Within r²SCAN, orthorhombic HfPdCu2 [Pmmn] is found to have a calculated electronic band gap of 0.00 eV.

Within HSE, tetragonal Rb2HgSnSe4 [I-42m] is found to have a calculated electronic band gap of 2.44 eV.

Measurements on CsGeTaS5 (triclinic) find a band gap of 1.99 eV. triclinic CsGeTaS5 [P-1] was studied in HSE, where its calculated electronic band gap equals 1.84 eV.

MgZr15Si16 [Cm] was studied in r²SCAN, where its calculated electronic band gap equals 0.00 eV.

orthorhombic K3AuGe4 [Pmmn] was studied in HSE, where its calculated electronic band gap equals 1.17 eV.

Within r²SCAN, Al2Ti5N3 [R-3m] is found to have a calculated electronic band gap of 0.00 eV.

Hf(CN2)2 [Pbcn] was studied in HSE, where its calculated electronic band gap equals 4.11 eV.

Within DD-r²SCANH with spin-orbit coupling, tetragonal Ag2ZnSnS4 [I-42m] is found to have a calculated electronic band gap of 1.54 eV.

rhombohedral BiMgO3 [R3] was studied in r²SCAN, where its calculated electronic band gap equals 1.25 eV.

CaHf2Ir3 [P4/mmm] was studied in r²SCAN, where its calculated electronic band gap equals 0.00 eV.

As measured, LiSi2N3 (Cmc21) has an optical gap of 6.4 eV (the energy of exciton creation, at an unstated temperature, by diffuse reflectance). Within r²SCAN+rVV10, orthorhombic LiSi2N3 [Cmc2_1] is found to have a calculated electronic band gap of 5.71 eV.

Within HSE, K2TaNiSe4 [C2/c] is found to have a calculated electronic band gap of 2.38 eV.

When As2TeSe2 (amorphous) is measured, the optical gap is 1.0 eV (298 K, photon energy where absorption coefficient is about 8 cm-1, optical transmission). monoclinic As2TeSe2 [C2/m] was studied in HSE, where its calculated electronic band gap equals 0.77 eV.

orthorhombic Gd2WO6 [P2_12_12_1] was studied in r²SCAN, where its calculated electronic band gap equals 3.80 eV.

Within HSE, trigonal AlGeSe3 [P-31m] is found to have a calculated electronic band gap of 2.11 eV.

Within HSE, monoclinic K2Cu2ThTe4 [C2/m] is found to have a calculated electronic band gap of 1.01 eV.

Ba3GeO5 [I4/mcm] was studied in HSE, where its calculated electronic band gap equals 4.58 eV.

Au2SiO3 [P212121] (start: HSE06) was studied in GW (G0W0 from HSE06), where its calculated electronic band gap equals 2.33 eV.

Within HSEsol, monoclinic MoAl31Sb8As24 [Cm] is found to have a calculated electronic band gap of 0.51 eV.

Within HSE, cubic SnGe7F32 [I-43m] is found to have a calculated electronic band gap of 7.18 eV.

orthorhombic Zr3IrN [Cmcm] was studied in HSE, where its calculated electronic band gap equals 0.00 eV.

Within r²SCANh, cubic Ag24(NO4)(PO4)7 [I23] is found to have a calculated electronic band gap of 1.43 eV.

rhombohedral Cs4BaI6 [R-3c] was studied in HSE, where its calculated electronic band gap equals 4.92 eV.

Within HSE, cubic Ba2CaTeO6 [Fm-3m] is found to have a calculated electronic band gap of 5.22 eV.